Computed values

PBEsol run on NbB3 [C2/c, monoclinic] finished: volume = 9 Å³ per atom
HSE06 run on ordered AgAlSe1.5S0.5 [C2, monoclinic] finished: volume = 24 Å³ per atom
r²SCAN run on Sr2BeO3 [Cmce, orthorhombic] finished: volume = 13 Å³ per atom
r2SCAN+rVV10 run on U(C2O4)2·2H2O [C2/c] finished: volume = 11 Å³ per atom
r²SCAN run on ZnNiPt2O6 [Cmmm, orthorhombic] finished: volume = 11 Å³ per atom
r²SCAN run on Sr2Ti2O5 [P4/mmm] finished: volume = 13 Å³ per atom
r²SCAN run on Zr4BC3 [Pm-3m], no spin finished: volume = 13 Å³ per atom
r²SCAN run on FeSbSe [P21/c] finished: volume = 18 Å³ per atom
r²SCAN run on Hf3Co8Ga [R-3m, rhombohedral] finished: volume = 13 Å³ per atom
r²SCAN run on BeIn2Se4 [I-42m, tetragonal] finished: volume = 26 Å³ per atom
r²SCAN run on ScIrCu [Imma] finished: volume = 15 Å³ per atom
PBEsol run on Nb2CH2 [P-3m1, trigonal] finished: volume = 9 Å³ per atom
PBEsol run on La3CuSn2 [Pnma, orthorhombic] finished: volume = 28 Å³ per atom
r2SCAN+rVV10 run on LiSbS2 [R-3, rhombohedral] finished: volume = 22 Å³ per atom
optB86b-vdW run on Cu2Te3 [C2/m, monoclinic] finished: volume = 23 Å³ per atom
r²SCAN run on arsenic monosulfide [C2/c, monoclinic] finished: volume = 27 Å³ per atom; vs lab value: volume = 25.36 Å³/atom (diffraction)
r²SCAN run on M-type gadolinium orthotantalate finished: volume = 13 Å³ per atom; vs lab value: GdTaO4 (P2/c): volume = 12.61 Å³/atom (diffraction)
r2SCAN+rVV10 run on ZnGaSbTe [R3m] finished: volume = 28 Å³ per atom
r2SCAN+rVV10 run on CaCo2Si3 [I4/mmm, tetragonal] finished: volume = 15 Å³ per atom
HSE06 run on ordered AgCd0.5Zn1.5GaS4 [P1, triclinic] finished: volume = 22 Å³ per atom
r2SCAN+rVV10 run on ordered Mg0.25Hg0.5Cd0.25Te [I-42m, tetragonal] finished: volume = 34 Å³ per atom
r2SCAN+rVV10 run on ordered Hg0.25Cd0.75Te [P-43m, cubic] finished: volume = 35 Å³ per atom
r2SCAN+rVV10 run on TbAgGa2 [Pnma, orthorhombic] finished: volume = 19 Å³ per atom
r²SCAN run on LaGaOSe2 [Pca21] finished: volume = 22 Å³ per atom